Calculations on tetragonal V2O(PO4) with r²SCAN+U yield a maximum local moment m_max of 1.92 μB, a μ0M of 0.65 T, an absolute DOS spin polarization at EF of 100 % and an energy of the lowest non-ferromagnetic order relative to the ferromagnetic state of 11.7 meV per magnetic atom. As measured, V2O(PO4) (C2/c) has an ordered moment of 1.2 μB (single crystal, for V, 4 K, single-crystal neutron diffraction). As measured, VP0.5O2.5 (alloy, C2/c) has a saturation moment per atom of 0.0775 μB (2 K, magnetisation). Calculations on orthorhombic Mn2WO5 (Pbca) with r²SCAN+U yield a maximum local moment m_max of 4.14 μB, a μ0M of 0.00 T and an energy of the lowest non-ferromagnetic order relative to the ferromagnetic state of -18 meV per magnetic atom. With r²SCAN+U, we obtain for cubic NaFe3O5 (F23) a maximum local moment m_max of 3.65 μB, a μ0M of 0.00 T and an energy of the lowest non-ferromagnetic order relative to the ferromagnetic state of -281 meV per magnetic atom. Calculations on monoclinic Ru2VO7 (P2/c) with r²SCAN+rVV10 yield a maximum local moment m_max of 1.00 μB.